{"formula": "ZnPbF6", "sg": "R-3", "case": "+2% uniaxial strain along [1-100]", "xc": "PBE0+SOC", "remark": "without LO-TO splitting", "maximum zone-center phonon frequency (no LO-TO splitting) [cm⁻¹]": 587}
{"formula": "ordered InP0.4As0.4Sb0.2", "sg": "I-4m2", "xc": "GFN1-xTB (tight binding)", "remark": "without LO-TO splitting", "maximum zone-center phonon frequency (no LO-TO splitting) [cm⁻¹]": 334}
{"formula": "CdHg4Se4Te", "sg": "Cm", "xc": "Stillinger-Weber (force field)", "remark": "without LO-TO splitting", "maximum zone-center phonon frequency (no LO-TO splitting) [cm⁻¹]": 235}
{"formula": "CsMg4P2As", "sg": "P4/mmm", "xc": "PBEsol+D3(BJ)", "remark": "without LO-TO splitting", "maximum zone-center phonon frequency (no LO-TO splitting) [cm⁻¹]": 362}
{"formula": "PtCu2", "sg": "P-3m1", "xc": "EAM (force field)", "remark": "without LO-TO splitting", "maximum zone-center phonon frequency (no LO-TO splitting) [cm⁻¹]": 245}
{"formula": "HgZn2SSe2", "sg": "Cm", "xc": "Stillinger-Weber (force field)", "remark": "without LO-TO splitting", "maximum zone-center phonon frequency (no LO-TO splitting) [cm⁻¹]": 431}
{"formula": "LuRhPtAu", "sg": "Pmmm", "xc": "HISS", "remark": "without LO-TO splitting", "maximum zone-center phonon frequency (no LO-TO splitting) [cm⁻¹]": 174}
{"formula": "ZrNi4Sn", "sg": "F-43m", "xc": "MACE-MPA-0 (machine-learned potential)", "remark": "without LO-TO splitting", "maximum zone-center phonon frequency (no LO-TO splitting) [cm⁻¹]": 311}
{"formula": "Cd2HgSTe2", "sg": "Imm2", "xc": "Stillinger-Weber (force field)", "remark": "without LO-TO splitting", "maximum zone-center phonon frequency (no LO-TO splitting) [cm⁻¹]": 343}
{"formula": "Ag2CdI4", "sg": "P-42m", "xc": "DFT-HSE06", "remark": "without LO-TO splitting", "maximum zone-center phonon frequency (no LO-TO splitting) [cm⁻¹]": 139}
{"formula": "Hf2RuCu", "sg": "Fm-3m", "xc": "AM05", "remark": "without LO-TO splitting", "maximum zone-center phonon frequency (no LO-TO splitting) [cm⁻¹]": 166}
{"formula": "Pt2AuIn", "sg": "P4/mmm", "xc": "DFT (LDA)", "remark": "without LO-TO splitting", "maximum zone-center phonon frequency (no LO-TO splitting) [cm⁻¹]": 191}
{"formula": "Cu4ZrTe4", "sg": "I-42m", "xc": "PET-OMAD-S (machine-learned potential)", "remark": "without LO-TO splitting", "maximum zone-center phonon frequency (no LO-TO splitting) [cm⁻¹]": 248}
{"formula": "B2 RhAl", "sg": "Pm-3m", "xc": "PET-OMat-S (machine-learned potential)", "remark": "without LO-TO splitting", "maximum zone-center phonon frequency (no LO-TO splitting) [cm⁻¹]": 272}
{"formula": "Mg2Ru3In", "sg": "Cmmm", "xc": "DFT-HSE06", "remark": "without LO-TO splitting", "maximum zone-center phonon frequency (no LO-TO splitting) [cm⁻¹]": 342}
{"formula": "BaIr2Cu", "sg": "R3m", "case": "biaxial ε∥ = -3.6%, (0001) plane", "xc": "DFT-PBEsol", "remark": "without LO-TO splitting", "maximum zone-center phonon frequency (no LO-TO splitting) [cm⁻¹]": 241}
{"formula": "GeI2", "sg": "P3m1", "xc": "rVV10", "remark": "without LO-TO splitting", "maximum zone-center phonon frequency (no LO-TO splitting) [cm⁻¹]": 176}
{"formula": "cubic TiS2", "sg": "Fd-3m", "xc": "DFT-PBEsol", "remark": "without LO-TO splitting", "maximum zone-center phonon frequency (no LO-TO splitting) [cm⁻¹]": 379}
{"formula": "MoBr6", "sg": "P-31m", "case": "P = 3 GPa", "xc": "r2SCAN+D3(BJ)", "remark": "without LO-TO splitting", "maximum zone-center phonon frequency (no LO-TO splitting) [cm⁻¹]": 247}
{"formula": "Pb7HgTe8", "sg": "Pmmm", "xc": "GFN1-xTB (tight binding)", "remark": "without LO-TO splitting", "maximum zone-center phonon frequency (no LO-TO splitting) [cm⁻¹]": 171}
{"formula": "MgTiAuZn", "sg": "F-43m", "xc": "DFT-HSE06", "remark": "without LO-TO splitting", "maximum zone-center phonon frequency (no LO-TO splitting) [cm⁻¹]": 269}
{"formula": "ScInZr2C4", "sg": "Cmmm", "xc": "MACE-MPA-0 (machine-learned potential)", "remark": "without LO-TO splitting", "maximum zone-center phonon frequency (no LO-TO splitting) [cm⁻¹]": 584}
{"formula": "cubic BaZrO3", "sg": "Pm-3m", "case": "+4.5% shear strain between [110] and [001]", "experiment": "unstrained BaZrO3 (cubic perovskite, Pm-3m): highest zone-centre phonon 516 cm⁻¹ (single crystal, infrared reflectivity with Kramers-Kronig analysis)", "xc": "DFT-r2SCAN", "remark": "without LO-TO splitting", "maximum zone-center phonon frequency (no LO-TO splitting) [cm⁻¹]": 509}
{"formula": "Ga4NP2As", "sg": "Pmm2", "xc": "DFT-PBEsol", "remark": "without LO-TO splitting", "maximum zone-center phonon frequency (no LO-TO splitting) [cm⁻¹]": 452}